Simulation summary

[r2SCAN] wurtzite-derived Zn3MoN4: average volume per atom = 12.2 Å^3/atom [expt.: volume 12.33 Å³/atom (295 K, diffraction)]
[r2SCAN+D4] triclinic Sb4Br3 (P-1, triclinic): average volume per atom = 36.5 Å^3/atom